Calculated properties

compound & space group & theory & remark & formation energy from the elements [eV per atom] & measured \\
\hline
empressite (AgTe) & - & PBEsol & - & 0.0 & - \\
TiCl4 & P21/c & PBE & it relaxed far from the starting structure & -1.7 & - \\
Bi2MnTe4 & R-3m, No. 166 & optB86b-vdW & - & -0.2 & - \\
γ′-Fe4N & Pm-3m & PBE & - & 0.0 & formation enthalpy -10.9 kJ/mol (at 298 K) \\
MgZn2-type ScFe2 & - & rVV10 & - & -0.3 & - \\
Ag7PbP3S12 & P21/c, No. 14 & r²SCAN0 & it relaxed far from the starting structure & -0.4 & - \\
B6O & R-3m & r²SCAN+D3 & - & -0.8 & - \\
LuCo3B2 & P6/mmm & B3LYP & - & -0.3 & - \\
InBr3 & C2/m, No. 12 & PBE+D3 & - & -0.8 & formation enthalpy -429 kJ/mol (298 K) \\
LuCo3 & R-3m, No. 166 & BEEF-vdW, with its ensemble's spread & - & -0.2 & - \\
α-Sb2O3 & - & r²SCANh & - & -1.4 & formation enthalpy -708.8 kJ/mol (cubic, 298 K) \\
hexagonal LiIO3 & - & revPBE+D3 & - & -0.9 & formation enthalpy -120.31 kcal/mol (298 K) \\